When manganese(II) fluoride (C2/m, #12) is calculated with r2SCAN+U, the mass density is 4.23 g cm⁻³. Experimentally, MnF2 (P42/mnm) has a density of 3.891 g/cm³ (298 K).
We ran r2SCAN on TmCuAsO (P4/nmm, #129) and found that its atomic volume is 15.8 Å³ per atom.
When Li₂Ga (Cmcm, #63) is calculated with r2SCAN, the magnetic moment is 0.00 μ_B/atom.
When Th₃SnO₈ (P2/c, #13) is calculated with r2SCAN, the shear modulus is 86 GPa and the E is 222 GPa.
We ran r2SCAN, at 0 K, by one route on SrTi₂SnO₆ (Amm2, #38) and found that its spontaneous electric polarisation (P_s) is 131.1 μC cm⁻².
We ran PBEsol on the (211) surface plane of LaWB₄ (Pbam, #55) and found that its specific surface energy is 2.42 J/m^2.
When BaSn₂F₆·H₂O (P1̄, #2) is calculated with r2SCAN+rVV10, the shear modulus is 11 GPa and the E is 30 GPa.
We ran r2SCAN on Ca₂Mg(CO₃)₃ (P2₁2₁2₁, #19) and found that its magnetic moment is 0.00 μ_B/atom.
We ran r2SCAN+rVV10 on Po2Te3 (P3m1) (remark: with spin-orbit coupling) and found that its ΔE vs. competing phases is 58 meV per atom.
When CuBe₂BS₄ (Pmn2₁, #31) is calculated with HSE06, the theoretical smallest direct band-gap energy E_g,dir is 3.86 eV.
When PbSn₂O₆ (P321, #150) is calculated with r2SCAN, the atomic volume is 12.6 Å³ per atom.
When CaCo₂O₄ (Pmmn, #59) (temperature: 300) is calculated with r2SCAN+U, the phonon thermal conductivity in the c direction at room temperature from the BTE with r2SCAN+U force constants is 39.47 W/(m K).
We ran HSE06 fit to orders, Monte Carlo on TlBiNiMnO₆ (Pc, #7) (transition: Curie) and found that its T_C (HSE06, energy mapping) is 138 K.
When LiAgIn₂S₄ (I4̄, #82) is calculated with HSE06, the theoretical VBM–CBM gap is 2.40 eV.
When K8Ba7Cu8O15 (Pm) is calculated with r2SCAN+U, the mass density is 4.50 g cm⁻³ and the ΔE vs. competing phases is 9 meV per atom.
We ran r2SCAN on aluminum (P6₃/mmc, #194) and found that its shear modulus is 41 GPa and its E is 108 GPa. In experiments on Al (Fm-3m), the shear modulus is 26 GPa (typical value) and the Young's modulus is 70 GPa (bulk).
When boron oxide (Cmcm, #63) is calculated with perturbation theory (r2SCAN), the ε_∞ (AMSET input) is 2.6.
When NaAgI2 (P4/mmm) is calculated with DD-r2SCANH with spin-orbit coupling, the theoretical VBM–CBM gap is 2.48 eV.
We ran r2SCAN on FePdP₆ (C2/m, #12) and found that its theoretical VBM–CBM gap is 0.00 eV.
We ran HSE06 with spin-orbit coupling where it matters, over all directions on Ga₇AsN₈ (Cm, #8) (carriers: electrons) and found that its conduction-band effective mass is 0.57 m_e.
We ran AMSET without the carriers' screening of phonons (r2SCAN's bands fitted to HSE06's, with spin-orbit coupling) on cubic antiperovskite Ca₃BiN and found that its AMSET-calculated hole mobility μ_h at 900 K is 54 cm²/(V s), its (S²σ)_max for hole doping (AMSET, T = 900 K) is 7.6 μW/(cm K²), its AMSET thermopower at 900 K for 10¹⁹ cm⁻³ hole doping is 266 μV/K, its dimensionless figure of merit at 900 K, optimized over hole concentration, for an assumed phonon thermal conductivity is 0.50, its AMSET hole mobility along the second-best axis at 900 K is 54 cm²/(V s) and its 1/τ_POP (holes, pure crystal, 900 K) is 148.1 per ps.
We ran HSEsol on LaB3O6 (R3) and found that its atomic volume is 8.5 Å³ per atom. In the lab, LaB3O6 (C2/c) shows a volume of 10.53 Å³/atom (diffraction).
When BaZn₃O₄ (Cmc2₁, #36) is calculated with r2SCAN, the theoretical smallest direct band-gap energy E_g,dir is 2.20 eV.
When alpha-alumina is calculated with DD-RSH-CAM, the theoretical VBM–CBM gap is 10.06 eV. Experimentally, it has a band gap of 8.7 eV (α, single crystal).
We ran r2SCAN+rVV10 on Bi₂Sb₂Te₃ (R3̄m, #166) and found that its B_0 is 35 GPa.
When Mg₂Au (P6₂22, #180) is calculated with r2SCAN, the magnetic moment is 0.00 μ_B/atom.
We ran HSE06 on AlSiP (P3m1, #156) (remark: or more) and found that its HSE06 hole effective mass along the heaviest direction is 50 m_e.
We ran r2SCAN+rVV10 on ZrNbRu₄InSn (P4/mmm, #123) and found that its formation energy from the elements is -0.52 eV atom⁻¹.
When α-magnesium sesquicarbide is calculated with HSE06, the theoretical VBM–CBM gap is 2.41 eV.
We ran r2SCAN on Tb₂MgNi₆Al₇Si₂ (Cmmm, #65) and found that its ρ(300 K) for 8 nm × 8 nm wire from r2SCAN is 13.8 μΩ·cm.
We ran r2SCAN on PtTe (R3̄m, #166) and found that its formation energy from the elements is -0.19 eV atom⁻¹.
We ran HSE06 on Ba₈Bi₃C₆H₆Te₃I₄F₁₅ (P3, #143) and found that its theoretical VBM–CBM gap is 1.79 eV.